DFT results

r2SCAN meta-GGA run on NaAsSe₂ [C2/c] finished: formation energy = -0.64 eV per atom
r²SCAN+U run on VWO₄ [I4₁md] finished: formation energy = -2.31 eV per atom
r2SCAN meta-GGA run on Ag₅Re₃O₁₂ [P4̄], no spin finished: formation energy = -1.19 eV per atom
r²SCANh run on TlTaO3 [Pm-3m] finished: formation energy = -2.38 eV per atom
r2SCAN meta-GGA run on pyrite-type nickel disulfide finished: formation energy = -0.43 eV per atom [experimental value: formation enthalpy -131.4 kJ/mol (298 K)]
r²SCAN+rVV10 run on Ag₂ScAlSe₄ [I4̄] finished: formation energy = -0.90 eV per atom
r2SCAN meta-GGA run on CaFe2O4 [P2/m] finished: formation energy = -2.03 eV per atom [experimental value: CaFe2O4 (Pnma): formation enthalpy -363.37 kcal/mol (298 K)]
r2SCAN meta-GGA run on TmMn6GaGe5 [Cmm2] finished: formation energy = -0.28 eV per atom
r2SCAN meta-GGA run on CuMn₂S₃ [Cc] finished: formation energy = -0.81 eV per atom
r²SCAN+U run on RbFeCr₂O₈ [C2/m] finished: formation energy = -1.81 eV per atom
r2SCAN meta-GGA run on NiSn [P6₃/mmc] finished: formation energy = -0.21 eV per atom [experimental value: NiSn (phase not stated): formation enthalpy -62.7 kJ/mol (298 K)]
DFT (PBE) run on Mg₂PtZnIn₂ [F222] finished: formation energy = -0.33 eV per atom
r²SCAN+rVV10 run on CsZnCrSe₃ [Cmcm] finished: formation energy = -1.02 eV per atom
HSEsol run on Cs₂Si₂S₅ [I4̄2m] finished: formation energy = -1.12 eV per atom
DFT (PBE) run on Ba₂AlS₃Cl [P2₁/m] finished: formation energy = -1.86 eV per atom
rev-vdW-DF2 run on PdSnBr₆ [R3] finished: formation energy = -0.43 eV per atom
r²SCAN+rVV10 run on CsNaSnO3 [Cmcm] finished: formation energy = -1.85 eV per atom
r2SCAN meta-GGA run on Mg₃Mn₃Fe₁₀As₈ [P4mm] finished: formation energy = -0.26 eV per atom
PBE+U run on Cr2VWO8 [C2/m] finished: formation energy = -2.32 eV per atom
r2SCAN meta-GGA run on bismuth cobaltite (BiCoO₃) [I4/m] finished: formation energy = -1.26 eV per atom
r²SCAN+rVV10 run on Cs₂HgFe(CN)₆ [Fm3̄m] finished: formation energy = -0.04 eV per atom
r2SCAN meta-GGA run on La2ZrS5 [C2/c] finished: formation energy = -2.24 eV per atom
DFT (PBE) run on RbBa₂Br₅ [I4/mcm] finished: formation energy = -2.11 eV per atom
DFT (PBE) run on PrGa₂ [P6/mmm] finished: formation energy = -0.69 eV per atom [experimental value: formation enthalpy -207.9 kJ/mol (high-temperature direct synthesis calorimetry)]